Compound & Symmetry & Case & Method & Remark & Result & measured \\
\hline
ordered Zr₀.₅Ti₀.₅S₃ & - & atomically thin sheet & DFT (PBEsol) & - & hole mass (harmonic mean over directions) 0.425 m_e; mean in-plane Young's modulus of the sheet 87.96 N/m; energy of mixing from TiS3 and ZrS3 as such sheets 16.99 meV/atom & - \\
Sb2STe2 & R3m & sheet, 2 layers & PBE+D3 & - & theoretical band gap 0.34 eV & - \\
InGaAsSb(11-20) surface & R3m & thickness t = 6.5 Å & r2SCAN meta-GGA & - & electron affinity 4.62 eV & - \\
Hf₃SnSi₂Ge₂O₁₆ & Pmm2 & - & MACE-MPA-0 (machine-learned potential) & - & bulk modulus 213 GPa & - \\
Li2TaNbO6 & Amm2 & - & MACE-MPA-0 (machine-learned potential) & - & bulk modulus 64 GPa & - \\
In₃PAs₂ & P3m1 & - & SevenNet-l3i5 (machine-learned potential) & - & volume 28.6 Å³/atom & - \\
Co₄PdPtNi₈ & P2/m & - & DFT (PBE) & - & theoretical band gap 0.00 eV & - \\
Hf₃C₂N & Immm & - & DFT (PBEsol) & - & volume 11.9 Å³/atom & - \\
Ni₂InSb & Pmn2₁ & - & AM05 & doubtful: it includes the strain energy of another functional's geometry & formation energy -0.09 eV/atom & - \\
HfTi₂N₃ & P2/m & - & r2SCAN meta-GGA & - & formation energy -1.90 eV/atom & - \\
Ti₅Ni₂PdSi₈ & Pm & - & MACE-MPA-0 (machine-learned potential) & - & volume 14.2 Å³/atom & - \\
B3 ZnO & - & neutral oxygen-site vacancy (V_O), 32-atom host supercell, Zn-rich regime & PW91 & doubtful: it includes the strain energy of another functional's geometry & formation energy 1.06 eV & - \\
TlInF₆ & R-3 & - & DFT (PBE) & - & static dielectric constant 7.4 & - \\
Hf₂TiS₆ & P-3m1 & neutral sulfur-site vacancy (V_S) (site 2 of 3), 36 atoms per supercell, pure elements as reference & PBE+D3(BJ) & - & formation energy 2.61 eV & - \\
Pt₃Se₄S₂ & - & atomically thin sheet & revPBE & - & theoretical band gap 1.56 eV & - \\
CsRb3Pd2Bi2As2 & Amm2 & - & SevenNet-l3i5 (machine-learned potential) & - & highest zone-centre vibration of the computed cell 278.7 cm⁻¹ & - \\
cuprite Cu₂O & - & - & DFT (PBEsol) & - & lattice constant a 4.220 Å & a = 4.27 Å \\
ZrCuInBi & P4/nmm & - & DFT (PBE) & - & volume 21.5 Å³/atom & - \\
AlCu(001) surface & Pmmn & thickness t = 10.3 Å & DFT (PBE) & - & surface energy 1.26 J/m2 & - \\
K₂PtC₂(11-20) surface & P-3m1 & thickness t = 12.7 Å & HSE06@PBE & - & theoretical smallest direct gap 1.139 eV & - \\
orthorhombic CrVO₄ & Cmcm & - & PET-OMat-S (machine-learned potential) & - & volume 12.3 Å³/atom & volume = 11.38 Å³/atom (diffraction) \\
CSi3 & P2/m & - & DFT (PBE) & - & density 2.639 g/cm³; mean distance to the nearest neighbour 1.959 Å; lattice constant a 5.847 Å; lattice constant b 3.408 Å; lattice constant c 6.082 Å; β of the conventional cell 91.72 ° & - \\
Ca₆SnGeO₂ & P4/mmm & - & SevenNet-0 (machine-learned potential) & - & elastic constant C44 33.94 GPa; highest zone-centre vibration of the computed cell 337.8 cm⁻¹; Poisson's ratio (Hill average) 0.266; longitudinal speed of sound in a polycrystal 5.264 km/s; transverse speed of sound in a polycrystal 2.973 km/s; elastic Debye temperature 351.6 K & - \\
TaNbO5 & Pmn21 & (100) surface, 9.5 Å film & DFT-LDA & - & surface energy 0.95 J/m2 & - \\
ordered InP₀.₅Sb₀.₅(11-20) surface & R3m & thickness t = 6.6 Å & PET-OMat-S (machine-learned potential) & - & surface energy 0.40 J/m2 & - \\
SbNbS₄ & P-6m2 & tungsten replacing niobium (W_Nb), 1 out of 4 & DFT-LDA & doubtful & density of states within about 0.4 eV of the Fermi level 0.498 states/eV per atom & - \\
α-cristobalite SiO₂(001) surface & - & thickness t = 12.4 Å & DFT (PBE) & - & ionization energy 8.11 eV & SiO2 (amorphous): ionisation energy = 9.4 eV \\
SbVSe₄ & P2/m & atomically thin sheet, 1 ML & PBE+D3(BJ) & - & formation energy -0.27 eV/atom & - \\
LiGaO2 & Pna21 & - & DFT (PBEsol) & - & volume 10.8 Å³/atom & volume = 10.75 Å³/atom (diffraction) \\
BiBa₃N & P6₃/mmc & - & DFT (PBEsol) & - & volume 33.1 Å³/atom & - \\
PdPtTe₂(11-20) surface & P-3m1 & thickness t = 4.2 Å & DFT (PBE) & - & work function 4.19 eV & - \\
K2TiF6 & P-3m1 & (10-10) surface, 14.8 Å film & r²SCAN+D3(BJ)-ATM & - & electron affinity 2.41 eV & - \\